## Ba2MgIn3 in Cm, No. 8, 0.5 GPa
rev-vdW-DF2 results
mean atomic volume: 32.9 Å3/atom

## VHfS3Se in P3m1, No. 156
r2SCAN+rVV10 results
mean atomic volume: 20.9 Å3/atom

## RbAuSeTe2 in C2/c, No. 15
r²SCAN results
mean atomic volume: 35.8 Å3/atom

## Nb2MoZn in P4/mmm, No. 123, under uniaxial strain of -2.25% in the [110] direction
optB88-vdW results
mean atomic volume: 16.4 Å3/atom

## selenium disulphide in C2, No. 5
BEEF-vdW results
remark: doubtful: it relaxed to a cell whose proportions differ from the given one's by over 8%
mean atomic volume: 32.1 Å3/atom

## Hf2ZrSSe5 in Cm, No. 8, (001) biaxial strain, ε = +2%
rVV10 results
mean atomic volume: 26.2 Å3/atom

## Li2O in Fm-3m, +0.8% uniaxial strain along [110]
LDA results
mean atomic volume: 7.6 Å3/atom
experiment: unstrained Li2O (Fm-3m): volume 8.19 Å³/atom (diffraction)

## HfSi4C3Ge2 in Cm, No. 8
PET-OMAD-S (machine-learned potential) results
mean atomic volume: 14.5 Å3/atom

## TiNb5N6 in R32, No. 155
OFR2 results
mean atomic volume: 10.6 Å3/atom

## ordered Ge0.6Si0.4 in I41/amd, No. 141
HSE06 results
mean atomic volume: 21.7 Å3/atom

## Ni3Sb in P63/mmc
r2SCAN+SOC results
mean atomic volume: 12.6 Å3/atom
experiment: Ni3Sb (Pmmn): volume 13.02 Å³/atom (diffraction)

## BeAgAuGeS4 in I-4
PET-MAD-S 1.6 (machine-learned potential) results
mean atomic volume: 19.5 Å3/atom